At the r²SCAN level, PdIn5 (No. 123) (uniaxial [110] strain of +1.5%) shows a lattice constant a of 4.642 Å, a lattice constant c of 7.026 Å, a density of 7.467 g/cm³, a mean distance to the nearest neighbour of 2.833 Å, a shortest distance from In to its first shell of neighbours of 2.792 Å and a longest distance from In to its first shell of neighbours of 3.313 Å. According to r2SCAN+D3(BJ), Ta2Mo2S7Te (P3m1) (+1% uniaxial strain along [1-100]) has a lattice constant a of 3.313 Å, a lattice constant c of 24.95 Å, a density of 6.381 g/cm³, a mean distance to the nearest neighbour of 2.463 Å, a shortest distance from Mo to its first shell of neighbours of 2.405 Å and a longest distance from Mo to its first shell of neighbours of 2.708 Å. According to r²SCAN, LaZnPO (No. 166) has a lattice constant a of 4.026 Å, a lattice constant c of 31.54 Å, a density of 5.653 g/cm³ and a mean distance to the nearest neighbour of 2.418 Å. At the GGA-PBEsol level, Ta4RuCo7 (No. 10) ((001) in-plane biaxial strain of -1.2%) shows a lattice constant a of 4.713 Å, a lattice constant b of 4.660 Å, a lattice constant c of 6.784 Å, a density of 13.79 g/cm³, a mean distance to the nearest neighbour of 2.459 Å and a shortest distance from Co to its first shell of neighbours of 2.316 Å. According to r²SCAN, ordered Zr2ZnIn0.25Ga0.75 (No. 71) has a lattice constant a of 6.099 Å, a lattice constant b of 7.931 Å, a lattice constant c of 12.50 Å, a density of 7.228 g/cm³, a mean distance to the nearest neighbour of 2.925 Å and a shortest distance from Zr to its first shell of neighbours of 2.902 Å. At the GGA-PBEsol level, TiCo7 (No. 187) (remark: doubtful) shows a lattice constant a of 4.976 Å, a lattice constant c of 4.016 Å, a density of 8.876 g/cm³ and a mean distance to the nearest neighbour of 2.441 Å. According to GGA-PBEsol, ThBi (R-3m) (-1% uniaxial strain along [0001]) has a lattice constant a of 3.645 Å, a lattice constant c of 15.60 Å, a density of 12.25 g/cm³, a mean distance to the nearest neighbour of 3.344 Å, a shortest distance from Bi to its first shell of neighbours of 3.344 Å and a longest distance from Bi to its first shell of neighbours of 3.645 Å. At the GGA-PBEsol level, LuMn6Se8 (No. 225) (uniaxial [111] strain of +1%) (remark: not the ground state) shows a lattice constant a of 11.90 Å, a density of 4.480 g/cm³, a mean distance to the nearest neighbour of 2.510 Å, a shortest distance from Se to its first shell of neighbours of 2.476 Å, a longest distance from Se to its first shell of neighbours of 2.490 Å and a mean transverse strain of -0.404 %. According to r²SCAN, Cr4Ge2CN (No. 164) (non-spin-polarized) has a lattice constant a of 2.933 Å, a lattice constant c of 11.84 Å, a density of 7.139 g/cm³ and a mean distance to the nearest neighbour of 2.119 Å. At the HSE level, Pb3SnS4 (No. 15) shows a lattice constant a of 14.53 Å, a lattice constant b of 8.387 Å, a lattice constant c of 7.261 Å, a density of 6.917 g/cm³, a mean distance to the nearest neighbour of 2.933 Å and a β of the conventional cell of 109.5 °. At the HSE level, ordered Mg0.5Zn0.375Cd0.125Se (No. 5) shows a lattice constant a of 8.315 Å, a lattice constant b of 11.74 Å, a lattice constant c of 8.320 Å, a density of 4.242 g/cm³, a mean distance to the nearest neighbour of 2.508 Å and a β of the conventional cell of 90.00 °. According to r²SCAN, Pd2TeSeS2 (P1) (-0.5% biaxial strain in the (001) plane) has a lattice constant a of 8.148 Å, a lattice constant b of 8.151 Å, a lattice constant c of 10.07 Å, a density of 5.817 g/cm³, a mean distance to the nearest neighbour of 2.330 Å and a shortest distance from Te to its first shell of neighbours of 2.430 Å. According to r²SCAN, Ba3SnHf2O9 (No. 123) (at 1.5 gigapascals) has a lattice constant a of 4.148 Å, a lattice constant c of 12.39 Å, a density of 8.035 g/cm³, a mean distance to the nearest neighbour of 2.238 Å and a mean distance from the Ba site to its 12 nearest neighbours of 2.929 Å. According to r²SCAN, Ni8PdAuSn2 (P-1) (at 7.5 GPa) has a lattice constant a of 4.465 Å, a lattice constant b of 5.914 Å, a lattice constant c of 6.435 Å, a density of 11.25 g/cm³, a mean distance to the nearest neighbour of 2.533 Å and a shortest distance from Au to its first shell of neighbours of 2.561 Å. According to GGA-PBEsol, Co3Cu3Al2 (Amm2) (-0.75% biaxial strain in the (001) plane) has a lattice constant a of 4.063 Å, a lattice constant b of 5.000 Å, a lattice constant c of 8.846 Å, a density of 7.788 g/cm³, a mean distance to the nearest neighbour of 2.483 Å and a shortest distance from Al to its first shell of neighbours of 2.491 Å. At the GGA-PBEsol level, UIr (No. 14) shows a lattice constant a of 5.595 Å, a lattice constant b of 10.25 Å, a lattice constant c of 5.538 Å, a density of 18.29 g/cm³, a mean distance to the nearest neighbour of 2.707 Å and a β of the conventional cell of 100.2 °. As measured, it has b = 10.59 Å (on the paper's own axes). At the r²SCAN level, Nb3CoNi2Si3 (No. 156) ((0001) in-plane biaxial strain of +0.5%) shows a lattice constant a of 3.836 Å, a lattice constant c of 10.61 Å, a density of 6.624 g/cm³, a mean distance to the nearest neighbour of 2.376 Å, a shortest distance from Co to its first shell of neighbours of 2.336 Å and a longest distance from Co to its first shell of neighbours of 2.473 Å. At the r²SCAN level, ordered AlP0.875As0.125 (No. 42) shows a lattice constant a of 7.775 Å, a lattice constant b of 15.55 Å, a lattice constant c of 10.99 Å, a density of 2.537 g/cm³ and a mean distance to the nearest neighbour of 2.372 Å. At the r²SCAN level, TiMoMn4 (No. 216) shows a lattice constant a of 6.650 Å, a density of 8.210 g/cm³, a mean distance to the nearest neighbour of 2.471 Å, a shortest distance from Mo to its first shell of neighbours of 2.760 Å and a longest distance from Mo to its first shell of neighbours of 2.880 Å. At the r²SCAN level, SnSi4Ge4C (Cm) (+0.75% biaxial strain in the (100) plane) shows a lattice constant a of 20.00 Å, a lattice constant b of 3.831 Å, a lattice constant c of 5.463 Å, a density of 4.395 g/cm³, a mean distance to the nearest neighbour of 2.248 Å and a shortest distance from Ge to its first shell of neighbours of 2.372 Å. According to r²SCAN, MgSc2Ge2 (No. 127) has a lattice constant a of 6.966 Å, a lattice constant c of 3.978 Å, a density of 4.463 g/cm³ and a mean distance to the nearest neighbour of 2.653 Å. At the r²SCAN level, ordered YP0.2As0.8 (No. 71) shows a lattice constant a of 4.097 Å, a lattice constant b of 5.797 Å, a lattice constant c of 20.49 Å, a density of 5.289 g/cm³, a mean distance to the nearest neighbour of 2.886 Å and a shortest distance from P to its first shell of neighbours of 2.860 Å. According to r²SCAN, Mg2PdO3 (No. 71) has a lattice constant a of 3.035 Å, a lattice constant b of 4.297 Å, a lattice constant c of 9.250 Å, a density of 5.589 g/cm³, a mean distance to the nearest neighbour of 2.087 Å and a shortest distance from O to its first shell of neighbours of 2.056 Å. According to r²SCAN, Ti3FeRh2 (No. 123) has a lattice constant a of 2.940 Å, a lattice constant c of 9.776 Å, a density of 7.962 g/cm³ and a mean distance to the nearest neighbour of 2.614 Å. According to r²SCAN, ordered Ta0.25Nb0.75P (No. 11) (at 3 gigapascals) has a lattice constant a of 7.235 Å, a lattice constant b of 4.925 Å, a lattice constant c of 8.145 Å, a density of 7.482 g/cm³, a mean distance to the nearest neighbour of 2.412 Å and a mean distance from the P site to its 6 nearest neighbours of 2.557 Å. According to HSE, RaSb2O6 (No. 162) has a lattice constant a of 5.334 Å, a lattice constant c of 5.982 Å, a density of 6.371 g/cm³, a mean distance to the nearest neighbour of 2.083 Å, a shortest distance from Sb to its first shell of neighbours of 1.995 Å and a longest distance from Sb to its first shell of neighbours of 1.995 Å. According to HSE06+D3, C14H8Fe2N6O4S4 (No. 2) has a lattice constant a of 8.055 Å, a lattice constant b of 8.396 Å, a lattice constant c of 8.968 Å, a density of 1.861 g/cm³, a mean distance to the nearest neighbour of 1.261 Å and a shortest distance from Fe to its first shell of neighbours of 1.744 Å. Measurements on it find a = 7.395, b = 8.274, c = 9.153 Å (single crystal, 273 K, single-crystal X-ray diffraction, on the paper's own axes). According to HSE, AuAlS2 (P42/m) has a lattice constant a of 6.273 Å, a lattice constant c of 6.002 Å, a density of 4.051 g/cm³ and a mean distance to the nearest neighbour of 2.288 Å. According to r2SCAN+rVV10, Nb3WSeTe7 (No. 160) has a lattice constant a of 3.620 Å, a lattice constant c of 82.87 Å, a density of 7.601 g/cm³ and a mean distance to the nearest neighbour of 2.753 Å. According to r²SCAN, ordered W1.5Mo1.5Ni (No. 99) has a lattice constant a of 3.861 Å, a lattice constant c of 7.739 Å, a density of 13.77 g/cm³ and a mean distance to the nearest neighbour of 2.719 Å. According to r²SCAN, RhNiAgIn3 (Amm2) (+2% biaxial strain in the (001) plane) has a lattice constant a of 3.259 Å, a lattice constant b of 4.704 Å, a lattice constant c of 13.65 Å, a density of 9.742 g/cm³, a mean distance to the nearest neighbour of 2.746 Å and a shortest distance from Ni to its first shell of neighbours of 2.666 Å. According to r2SCAN+rVV10, Ni2Se (No. 63) (uniaxial [001] strain of +1%) has a lattice constant a of 3.521 Å, a lattice constant b of 14.40 Å, a lattice constant c of 3.617 Å, a density of 7.109 g/cm³, a mean distance to the nearest neighbour of 2.288 Å and a shortest distance from Ni to its first shell of neighbours of 2.276 Å.